Simulation summary

| Compound | Symmetry | Functional | Result | measured |
|---|---|---|---|---|
| Ir4Bi3SbP4 | P1 | r²SCAN | volume 20 Å³ per atom | - |
| cubic trisilicon tetranitride | - | MS1 | formation energy -1.0 eV per atom | formation enthalpy = -776 kJ/mol (powder, oxide melt drop solution calorimetry) |
| Au2In3Sn | R3m, no. 160 | PET-OMAD-S (machine-learned potential) | shear modulus (Hill average) 12.31 GPa; Young's modulus (Hill average) 34.81 GPa; elastic constant C11 84.02 GPa; elastic constant C12 59.73 GPa; elastic constant C13 59.63 GPa; elastic constant C33 83.37 GPa | - |
| Pt2Se3Te | P3m1, no. 156 | optPBE-vdW | calculated band gap 0.0 eV | - |